Simulation summary

1. ordered AgInSe₀.₅S₀.₅Te (space group C2, #5): MS-PBEl conduction-band effective mass 0.05 mₑ
2. Ge1 Si5 (space group Imm2, #44), +1% [001] uniaxial strain: DFT (PBEsol) energy relative to the unstrained structure 0.745 meV per atom, uniaxial tensile stress (negative in compression) 1.187 GPa
3. Al2 Ga4 P3 Sb3 (space group P3m1, #156): HSE06 hybrid DFT (remark: doubtful: the gap is so narrow that the bands may be inverted) reciprocal of the direction-averaged inverse hole effective mass 0.202 mₑ
4. Al1 Ga4 N3 P1 Sb1 (space group Cm, #8): r2SCAN+SOC (remark: doubtful) density of states within about 0.4 eV of the Fermi energy 0.086 states/eV per atom
5. TaN (space group Pm-3m): SCAN calculated bandgap energy 0.00 eV; vs expt.: TaN (ε, hexagonal, P-62m): band gap = 0 eV (a metal, no gap)
6. Ag1 In1 S5 Zn3 (space group P1, #1), external pressure of 1 GPa: HSE06 hybrid DFT calculated bandgap energy 2.49 eV
7. Al5 Mn1 (space group P-62m, #189): r2SCAN meta-GGA (remark: without LO-TO splitting) highest optical phonon frequency at Γ 428 cm^-1
8. TiSnPtSe6 (space group P312): r2SCAN+rVV10+SOC formation energy -0.66 eV per atom
9. nickel thiogallate (NiGa₂S₄) (space group C2/m, #12), -3% [010] uniaxial strain: rVV10 a 6.411 Å, b lattice parameter 3.561 Å, unit cell dimension c 12.14 Å, density 3.912 g/cm^3, average nearest-neighbor distance ⟨dNN⟩ 2.299 Å, shortest bond length from S to its first coordination sphere 2.247 Å
10. TaNb6Pd (space group Pm-3): MACE-MPA-0 (machine-learned potential) (remark: without LO-TO splitting) highest optical phonon frequency at Γ 213 cm^-1
11. BaCaF4 (space group I41/amd), on the lattice of SrCaF4: r2SCANh calculated Eg (direct) 9.028 eV
12. Hf1 O6 W1 Zr1 (space group P312, #149): PET-OMat-S (machine-learned potential) (remark: without LO-TO splitting) highest optical phonon frequency at Γ 708 cm^-1
13. silver aluminium oxide (AgAlO₂) (space group Pna2₁, #33), +4.5% [001] uniaxial strain: r2SCAN meta-GGA mean atomic volume 12.9 Å3/atom; vs expt.: unstrained AgAlO2 (Pna21): volume = 12.73 Å³/atom (diffraction)
14. Al1 As2 B2 P1 (space group Imm2, #44): WC reciprocal of the direction-averaged inverse hole effective mass 0.264 mₑ
15. ordered MgSiP₁.₅Sb₀.₅ (space group C2, #5): r2SCAN meta-GGA (remark: doubtful) static dielectric constant 11.1
16. wurtzite cadmium monoxide, +1.5% isotropic strain within the (10-10) plane: vdW-DF3-opt2 mean atomic volume 16.7 Å3/atom; vs expt.: unstrained CdO (Fm-3m): volume = 12.95 Å³/atom (diffraction)